Simulation summary

* Y₃ScO₆ (R3): r2SCAN (remark: doubtful) harmonic mean of the directional hole effective masses 2.872 m0
* CuGaCd (Pmmm), -2.25% equibiaxial strain in (001): PBEsol cell parameter a 2.711 Å, b lattice parameter 4.028 Å, unit cell dimension c 4.670 Å, density ρ 7.998 g/cc, average nearest-neighbour interatomic distance 2.519 Å, minimum distance from Cu to its nearest neighbors 2.428 Å
* Ge5SiN8 (Pm), +1% uniaxial strain along [010]: PBEsol calculated direct band gap 2.469 eV
* NbMoIr3Co3 (Pm): PBE magnetic moment per atom 0.11 μB/atom
* YCrO3 (Pnma), +3% biaxial strain in the (001) plane, other dimensions held: PBEsol (remark: not the ground state) average nearest-neighbour interatomic distance 2.060 Å, minimum distance from O to its nearest neighbors 2.008 Å, maximum first-shell O–neighbour separation r_max 2.304 Å
* ScGe₂SbTe₅ (P3m1): LDA (remark: doubtful: the gap is so narrow that the bands may be inverted) harmonic mean of the directional hole effective masses 0.076 m0
* AgKTa₂S₆ (Cmmm): PET-MAD-S 1.6 (machine-learned potential) lowest zone-centre optic mode frequency (negative when imaginary) -121.3 cm-1
* HfNbSi2 (R-3m): PBEsol cell volume per atom 17.5 Å3/atom
* PtAgCu₂ (R3̄m): PET-OMat-S (machine-learned potential) G_VRH 50.18 GPa, polycrystalline Young's modulus (Hill) 135.4 GPa, stiffness matrix element C11 243.4 GPa, stiffness matrix element C12 114.1 GPa, stiffness matrix element C13 101.7 GPa, stiffness matrix element C33 224.8 GPa
* InSb (indium(III) antimonide) (Pmmn), -1.5% [100] uniaxial strain: PBE+D3(BJ) DOS near EF (about ±0.2 eV) 0.413 states/eV per atom, mean Fermi velocity ⟨vF⟩ 10.38 10⁵ m/s
* WMo₃S₅Se₃ (Cm), +1.6% equibiaxial strain in (100): PBE+D3(BJ) harmonic mean of the directional hole effective masses 0.702 m0, energy relative to the unstrained structure 7.324 meV per atom, avg. in-plane stress (+ = tension) 3.931 GPa
* HfZr₅Au₂Ag (Fmm2), +4.5% equibiaxial strain in (001): PBEsol cell volume per atom 20.8 Å3/atom
* RuIr2NbO8 (Cmm2): PBE maximum first-shell Ru–neighbour separation r_max 2.015 Å
* LuBiAl₂O₆ (R3), +2.4% equibiaxial strain in (0001): HSE06@PBE calculated Eg 4.02 eV
* Hf₄Se₃S₅ (P3m1): HSE06 calculated direct band gap 1.500 eV
* RbSnF₃ (Pm3̄m), lattice fixed to that of CsSnF₃: PBEsol calculated direct band gap 1.613 eV
* LiBC (lithium borocarbide) (P6₃/mmc): PBE εs 17.1; vs expt.: static permittivity = 15 (Lorentz-oscillator fit of infrared reflectivity)
* Al₅P₂As₂Sb (I4̄m2): SCAN (remark: doubtful: it includes the strain energy of another functional's geometry) formation energy per atom -0.54 eV atom⁻¹
* Ge₅S₂Se₃ (C2/m), at 1 GPa: r2SCAN maximum first-shell S–neighbour separation r_max 2.735 Å, relative change in volume ΔV/V0 -1.515 %
* Cd₂AsF (R3m), at 2 GPa: LDA (remark: doubtful: it relaxed to a cell whose proportions differ from the given one's by over 8%) DOS near EF (about ±0.2 eV) 0.079 states/eV per atom
* TiSn (P3̄m1): PBE magnetic moment per atom 0.52 μB/atom
* Ba₄HgSnS₆ (P3̄m1): PBEsol cell volume per atom 28.4 Å3/atom
* Zr2CO (P63/mmc): PBEsol formation energy per atom -1.87 eV atom⁻¹
* MgZn3O4 (P-4m2): r2SCAN+rVV10 cell volume per atom 11.7 Å3/atom